Calculated properties

When aluminum antimonide (AlSb) (P63/mmc, no. 194) is calculated with PBEsol, the density is 5.357 g/cm³, the mean distance to the nearest neighbour is 2.847 Å, the lattice constant a is 4.086 Å, the lattice constant c is 6.377 Å and the shortest distance from Al to another atom is 2.847 Å. In experiments on AlSb (cubic, F-43m), the density is 4.26 g/cm³ (298 K).
We ran r2SCAN on La2AsF2Cl (P4mm, no. 99) and found that its volume is 20.4 Å³ per atom.
We ran MACE-MPA-0 (machine-learned potential) on PdFe3 intermetallic (Cmmm, no. 65) and found that its volume is 13.1 Å³ per atom. Experimentally, PdFe3 (Pm-3m) has a volume of 13.91 Å³/atom (diffraction).
We ran PBEsol on CoAs2 (P21/c) (+1.5% shear strain between [010] and [001]) (remark: doubtful: the gap is so narrow that the bands may be crossed or inverted) and found that its calculated band gap is 0.09 eV. Measurements on unstrained CoAs2 (P21/c) find a band gap of 0.35 eV (thermal gap, approximate).
When ordered Si0.5Ge0.125Sn0.375 (P2, no. 3) (+1% [010] uniaxial strain) is calculated with GFN1-xTB (tight binding), the energy relative to the unstrained cell is 0.497 meV/atom and the uniaxial stress, positive in tension is 0.513 GPa.
When barium manganese sulfide (BaMnS3) (P63/mmc, no. 194) (AFM, alternating (0001) planes) is calculated with PBE, the net magnetic moment is 0.00 μB per atom.
We ran optB88-vdW on La7Ni3 intermetallic (P63mc, no. 186) (shear strain of +3% between the [11-20] and [0001] directions) and found that its density of states within about 0.4 eV of the Fermi level is 1.086 states/eV per atom.
We ran vdW-DF-cx on HfSSe (P2/m, no. 10) and found that its bulk modulus is 39 GPa.
When titanium nitride (TiN) (P63/mmc, no. 194) (using the MoN cell parameters) is calculated with PBEsol, the mean distance to the nearest neighbour is 2.155 Å and the mean distance from the Ti site to its 6 nearest neighbours is 2.155 Å.
When YAlO3 (R-3c) (+1.5% biaxial strain in the (0001) plane, other dimensions held) is calculated with PBEsol, the lowest optical phonon at the zone centre (negative if imaginary) is 36.19 cm⁻¹.
When cubic antiperovskite Ca3SbN is calculated with PBEsol, the lowest optical phonon at the zone centre (negative if imaginary) is 108.2 cm⁻¹.
We ran SCAN on beta-TaRu and found that its volume is 15.5 Å³ per atom. In the lab, it shows a volume of 16.19 Å³/atom (diffraction).